Compound; Symmetry; Case; observed; Functional; Remark; Result
Ta4Nb7; P-1; -1.5% biaxial strain in the (001) plane; -; DFT-r2SCAN; -; "unit cell dimension a 2.826 Å; b lattice parameter 7.082 Å; c 9.964 Å; mass per unit volume 11.62 g/cm3; average nearest-neighbor distance 2.813 Å; d_min(Nb–first shell) 2.790 Å"
Al2TeS4; C2/m; +4.5% shear, axes [010] and [100]; -; rMS-RPBEl; -; theoretical energy gap 1.90 eV
Co6FeW; P4/mmm; -; -; DFT-r2SCAN; not the ground state; "DOS near E_F (about ±0.4 eV) 0.974 states/eV per atom; spin polarization P close to the Fermi level -46.95 %; maximum site-projected spin moment 3.209 μB"
Zn4CuAu; C2/m; -; -; DFT-PBEsol; -; bulk modulus B 125 GPa
Sr2CoPd3Zn4; P-4m2; -; -; PET-OMat-S (machine-learned potential); -; formation enthalpy -0.39 eV atom⁻¹
C5H5N3O; P-1; P = 6 GPa; C5H5N3O (P-1): a = 5.216, b = 5.723, c = 9.926 Å (295 K, high-resolution powder X-ray diffraction, on the paper's own axes); r2SCAN+D3(BJ); -; "unit cell dimension a 4.751 Å; b lattice parameter 5.401 Å; c 9.060 Å; mass per unit volume 1.928 g/cm3; average nearest-neighbor distance 1.143 Å; d_min(N–first shell) 1.010 Å"
MgZn3Se3Te; Amm2; -; -; DFT-PBEsol; -; formation enthalpy -0.72 eV atom⁻¹
Al2Rh3Ir3; Pmmm; -; -; optB88-vdW; -; DOS near E_F (about ±0.2 eV) 0.939 states/eV per atom
pyrite-type palladium diselenide; -; -; -; PET-OMAD-S (machine-learned potential); doubtful: it includes the strain energy of another functional's geometry; formation enthalpy -0.30 eV atom⁻¹
CuIn5; P4/mmm; -1.5% biaxial strain in the (100) plane; -; DFT (LDA); -; V/N 21.7 Å³/atom
MnTa2Se4; C2/m; magnetic configuration: parallel; -; DFT-PBEsol; -; V/N 19.2 Å³/atom
PbMgP2; I-42d; ε_[001] = +2.4%, uniaxial; -; DFT-HSE06; -; conduction-band effective mass 0.11 m_0
B1 barium oxide; -; +4.5% shear, axes [001] and [110]; -; DFT (LDA); -; "ΔE vs. the undeformed cell 4.764 meV per atom; σ_shear 1.673 GPa"
ordered Mg0.2Zn0.8S0.2Se0.8; I-4m2; with the lattice vectors of CdZn4SSe4; -; DFT-HSE06; -; theoretical E_g (direct) 2.760 eV
MnSr3N3; Cmcm; -; -; MACE-MPA-0 (machine-learned potential); -; formation enthalpy -0.73 eV atom⁻¹
1T-NbS2; P-3m1; at 2 GPa; -; HLE17; -; "DOS near E_F (about ±0.2 eV) 0.673 states/eV per atom; avg. Fermi velocity v_F 3.919 10⁵ m/s"